Compound; Symmetry; System; Theory; Remark; Result; observed
Fe3Ge; Pm-3m; -; PBEsol; -; "electronic density of states near the Fermi level (within about 0.4 eV) 0.936 states/eV per atom; spin polarization near EF -54.29 %; maximum local spin moment 2.147 Bohr magnetons"; ordered moment 2.2 μB (for Fe, by magnetisation measurements)
tetragonal Sc₈Fe₃RuPd₄; I4/mmm; -; PBEsol; doubtful; electronic density of states near the Fermi level (within about 0.4 eV) 0.467 states/eV per atom; -
monoclinic Ca₄Mg; Cc; -; r2SCAN+D3(BJ); -; electronic density of states near the Fermi level (within about 0.4 eV) 1.042 states/eV per atom; -
Si5C; Cm; Al substituting for Si (site 3 of 10), 1 in 30; HSE06; -; electronic density of states near the Fermi level (within about 0.4 eV) 0.042 states/eV per atom; -
cubic Nb₆MoSn; Pm3̄; -; PBEsol; -; electronic density of states near the Fermi level (within about 0.4 eV) 0.743 states/eV per atom; -
RuRh7; Fm-3m; neutral O interstitial, 32-atom cell; HSE06; -; electronic density of states near the Fermi level (within about 0.4 eV) 0.891 states/eV per atom; -
trigonal IrGe₄; P3₁21; Sc(Ir) center, with 16.7% scandium; MS-PBEl; -; electronic density of states near the Fermi level (within about 0.4 eV) 0.313 states/eV per atom; -
lacunar spinel Nb₄GaS₈; -; -; PBEsol; -; electronic density of states near the Fermi level (within about 0.4 eV) 0.491 states/eV per atom; -
MgCu4Bi; F-43m; Sn substituting for Bi, 1 in 4; optB88-vdW; -; electronic density of states near the Fermi level (within about 0.4 eV) 0.297 states/eV per atom; -
D022 VPt3; I4/mmm; -; r2SCAN+rVV10; -; "electronic density of states near the Fermi level (within about 0.4 eV) 0.835 states/eV per atom; spin polarization near EF 35.30 %; maximum local spin moment 1.255 Bohr magnetons"; VPt3 (phase not stated): ordered moment 1 μB (for V, 1.7 K, atomically ordered)
SrMg2AuGa; I4mm; -; PBEsol; -; electronic density of states near the Fermi level (within about 0.4 eV) 0.577 states/eV per atom; -
cubic MgScCu₂; Fm3̄m; Cd(Mg) center, sublattice concentration 1/8; vdW-DF2; -; electronic density of states near the Fermi level (within about 0.4 eV) 0.663 states/eV per atom; -